{"formula": "Fe2GaV3O12", "sg": "Cmcm", "xc": "r2SCAN+U", "heat of formation [eV atom⁻¹]": -2.13}
{"formula": "LuZr₂As₃", "sg": "P6₃/mmc", "xc": "r²SCAN", "heat of formation [eV atom⁻¹]": -1.42}
{"formula": "CuTiSe₂", "sg": "Pm", "xc": "optB86b-vdW", "heat of formation [eV atom⁻¹]": -0.72}
{"formula": "Mg3HgB6O13", "sg": "Cm", "xc": "r²SCAN", "heat of formation [eV atom⁻¹]": -2.53}
{"formula": "Mg₅Mn₂O₈", "sg": "Immm", "xc": "r2SCAN+U", "heat of formation [eV atom⁻¹]": -2.69}
{"formula": "Mg₈Hg₂₃BeS₃₂", "sg": "P4̄2m", "xc": "HSEsol", "heat of formation [eV atom⁻¹]": -0.61}
{"formula": "BaCaTi₂O₆", "sg": "Pmc2₁", "xc": "r²SCAN", "heat of formation [eV atom⁻¹]": -3.40}
{"formula": "Li₂Tl₃AgIn₆Se₁₂", "sg": "I4̄", "xc": "r2SCAN+rVV10", "heat of formation [eV atom⁻¹]": -0.66}
{"formula": "La₂Ni₃", "sg": "Cmcm", "xc": "r²SCAN", "heat of formation [eV atom⁻¹]": -0.26}
{"formula": "Ga₂SiO₅", "sg": "Pnnm", "xc": "HSE06", "heat of formation [eV atom⁻¹]": -2.23}
{"formula": "Ca₆NiCu₅As₆", "sg": "Amm2", "xc": "HSE06", "heat of formation [eV atom⁻¹]": -0.76}
{"formula": "Sr₂Ga₂O₅", "sg": "Ima2", "xc": "r²SCAN", "heat of formation [eV atom⁻¹]": -2.57}
{"formula": "CeZr₃C₂N₂", "sg": "P2₁/m", "xc": "r²SCAN", "heat of formation [eV atom⁻¹]": -1.41}
{"formula": "CaSi(BO₃)₂", "sg": "R3̄", "xc": "r²SCAN", "heat of formation [eV atom⁻¹]": -2.90}
{"formula": "CrFe3As4", "sg": "P-42m", "xc": "r²SCAN", "heat of formation [eV atom⁻¹]": 0.11}
{"formula": "Cs₂LiInBi₂", "sg": "P4̄m2", "xc": "r2SCAN+rVV10", "heat of formation [eV atom⁻¹]": -0.57}
{"formula": "anti-CdCl2-type cesium oxide", "xc": "HSE06+D3", "heat of formation [eV atom⁻¹]": -1.10, "expt.": "formation enthalpy = -346 kJ/mol (hexagonal, 298 K)"}
{"formula": "LaPd₅", "sg": "P6/mmm", "xc": "PBEsol", "heat of formation [eV atom⁻¹]": -0.55}
{"formula": "Cu2ZnTiS4", "sg": "I-42m", "xc": "HSE06", "heat of formation [eV atom⁻¹]": -0.89}
{"formula": "Sr₅N₃", "sg": "C2/m", "xc": "r2SCAN+rVV10", "heat of formation [eV atom⁻¹]": -0.68}
{"formula": "Sr₂ZnAsN", "sg": "P4/mmm", "xc": "r²SCAN", "heat of formation [eV atom⁻¹]": -0.84}
{"formula": "Cu₃Ru₄O₁₂", "sg": "Im3̄", "xc": "r2SCAN+U", "heat of formation [eV atom⁻¹]": -1.09}
{"formula": "CaCu2Ga2", "sg": "I4/mmm", "xc": "r²SCAN", "heat of formation [eV atom⁻¹]": -0.33}
{"formula": "Co₂TiSi", "sg": "P6₃/mmc", "xc": "r²SCAN", "heat of formation [eV atom⁻¹]": -0.49, "expt.": "Co2TiSi (Fm-3m): formation enthalpy = -245 kJ/mol (give or take 0.018, at 298 K, by direct synthesis calorimetry)"}
{"formula": "GdCu₈Mg₃SbSi₄Te₃Se₁₂", "sg": "Pm", "xc": "r²SCAN", "heat of formation [eV atom⁻¹]": -0.56}
{"formula": "AlMo₃Si₂(NH)₂(OH)N₆", "sg": "Cm", "xc": "r2SCAN+D4", "heat of formation [eV atom⁻¹]": -1.05}
{"formula": "Zr₉Au₄C₆", "sg": "I4/mmm", "xc": "r²SCAN", "heat of formation [eV atom⁻¹]": -0.83}
{"formula": "Ga₆SnIO₁₃F₃", "sg": "Cm", "xc": "optB86b-vdW", "heat of formation [eV atom⁻¹]": -1.72}
{"formula": "MgHfZr₂N₄", "sg": "P4/mmm", "xc": "r²SCAN", "heat of formation [eV atom⁻¹]": -1.82}
{"formula": "Mg₃Rh₂Pd₂Pb", "sg": "P4/mmm", "xc": "r²SCAN", "heat of formation [eV atom⁻¹]": -0.49}
{"formula": "NaAlSe₂", "sg": "C2/c", "xc": "r2SCAN+rVV10", "heat of formation [eV atom⁻¹]": -1.21}
{"formula": "HfV₃WOs", "sg": "R3m", "xc": "r²SCAN", "heat of formation [eV atom⁻¹]": -0.27}